DFT results

We ran PET-OMat-S (machine-learned potential) on AuBiSe2 (space group P3m1) (at 4 GPa) and found that its V/N is 27.1 Å^3/atom.
We ran GGA-PBE on Zn₂CdO₃ (space group #8) and found that its shortest O nearest-neighbour distance is 1.963 Å and its longest center-to-vertex distance in the O coordination polyhedron is 2.228 Å.
When Sn₂ScSrSi₂ (space group #38) (under biaxial strain of -1.5% in the (001) plane) is calculated with GGA-PBEsol, the a-axis lattice constant is 6.278 Å, the unit-cell parameter b is 4.145 Å, the unit cell dimension c is 10.32 Å, the theoretical density is 5.268 g/cc, the mean nearest-neighbour (NN) spacing is 2.860 Å and the shortest Sn nearest-neighbour distance is 2.814 Å.
When Al₄GaInN₆ (space group #156) (under biaxial strain of +0.75% in the (0001) plane) is calculated with GGA-PBEsol, the directionally averaged hole effective mass (harmonic mean) is 0.773 m_0, the strain energy E_s is 1.474 meV atom⁻¹ and the mean in-plane stress σ_∥ (positive = tensile) is 2.873 GPa.
We ran PET-OMAD-S (machine-learned potential) on Ge2SiN4 (space group I-42d) (-2.25% biaxial strain in the (100) plane, other dimensions held) and found that its strain energy E_s is 16.73 meV atom⁻¹ and its mean in-plane stress σ_∥ (positive = tensile) is -11.32 GPa.
We ran PET-OMat-S (machine-learned potential) on Cu₃PSb (space group #25) and found that its formation enthalpy is 0.08 eV atom⁻¹.
When NaCl-type NaH (uniaxial ε_[001] = +2.4%, ε_⊥ = 0) is calculated with GGA-PBEsol (remark: doubtful), the directionally averaged hole effective mass (harmonic mean) is 1.402 m_0.
We ran GGA-PBEsol on Li₃PS₄ (space group #121) (+1% axial strain in the [110] direction) and found that its V/N is 19.2 Å^3/atom.
We ran PET-MAD-S 1.6 (machine-learned potential) on Au₁₀SrBa (space group #191) (-1.6% axial strain in the [0001] direction) and found that its V/N is 21.9 Å^3/atom.
When Pb3Zr2TiO9 (space group Pm) is calculated with TPSS, the formation enthalpy is -2.49 eV atom⁻¹.
When an ultrathin sheet of MoNbS₃Se is calculated with GFN1-xTB (tight binding), the D(E) averaged from about 0.2 eV below to about 0.2 eV above E_F is 0.791 states/eV per atom.
We ran PBEsol+D3 on RbSn2N3O12 (space group R-3) and found that its electron effective mass m* is 1.09 m_0.
We ran GGA-PBE on LiNa₅F₆ (space group #12) (-1% axial strain in the [100] direction) and found that its V/N is 12.1 Å^3/atom.
When SiO₂ (space group #15) is calculated with GGA-PBEsol, the a-axis lattice constant is 8.922 Å, the unit-cell parameter b is 4.970 Å, the unit cell dimension c is 8.884 Å, the theoretical density is 2.185 g/cc, the mean nearest-neighbour (NN) spacing is 1.615 Å and the β (conventional cell) is 112.0 °. When SiO2 (phase not stated) is measured, the density is 2.66 g/cm³ (298 K).
When Zn₃HgS₃Te (space group #8) (uniaxial ε_[001] = +1.5%, ε_⊥ = 0) is calculated with HSE06+D3(BJ)-ATM, the theoretical smallest valence-to-conduction band gap at the same k-point is 0.878 eV.
We ran GGA-PBE on lithium niobate-type TiMgO₃ and found that its bulk modulus B is 156 GPa. In the lab, TiMgO3 (R-3) shows a bulk modulus of 161 GPa (single crystal, high-pressure single-crystal X-ray diffraction).
When WTiO₅ (space group #107) is calculated with GGA-PBE, the V/N is 17.5 Å^3/atom.
We ran GGA-PBEsol on AlGaN₂ (space group #156) (ordered P3m1 structure with 50% unlike-atom pairs) and found that its configurational energy relative to the ordered P3m1 structure containing 33% unlike pairs is 0.989 meV atom⁻¹.
We ran HSE03 on Al₆GaYO₁₂ (space group #1) and found that its theoretical smallest valence-to-conduction band gap at the same k-point is 5.471 eV.
We ran r2SCAN meta-GGA on spinel CdY₂S₄ (space group #227) (under biaxial strain of +1.5% in the (001) plane) and found that its ε_s is 13.3.
When Zr₄C₃N (space group #221) is calculated with r2SCAN meta-GGA, the V/N is 12.8 Å^3/atom.
When HfWTi3C5 (space group R3m) is calculated with GGA-PBE, the formation enthalpy is -0.73 eV atom⁻¹.
When Al₄Ni₃Co (space group #166) is calculated with SCAN, the D(E) averaged from about 0.2 eV below to about 0.2 eV above E_F is 0.495 states/eV per atom.
We ran PET-MAD-S 1.6 (machine-learned potential) on CaBaF₄ (space group #166) ((0001) plane strained biaxially by +2%, remaining dimensions unchanged) and found that its strain energy E_s is 6.006 meV atom⁻¹ and its mean in-plane stress σ_∥ (positive = tensile) is 2.760 GPa.